{"compound": "BIr2", "space_group": "P2_1/m", "system": "(110) surface plane", "method": "DFT (r2SCAN)", "work function Φ [eV]": 5.41}
{"compound": "Al8BaBe4CsLaMg4N16Sr", "space_group": "I-4", "method": "DFT (r2SCAN)", "mean atomic volume [A^3/atom]": 11.7}
{"compound": "InLiO2", "space_group": "C2/m", "method": "hybrid DFT (HSE06)", "calculated minimum vertical gap between the valence and conduction bands [eV]": 3.71, "calculated band gap including spin-orbit coupling [eV]": 3.45, "experiment": "InLiO2 (tetragonal, I41/amd): band gap = 4.0 eV (powder, UV-vis diffuse reflectance)"}
{"compound": "Co3Mn2Sb2", "space_group": "R3m", "method": "DFT (r2SCAN)", "magnetic moment [μB per atom]": 1.29, "experiment": "Co1.5MnSb (alloy, L2_1/C1_b): saturation moment per atom = 1.4 μB"}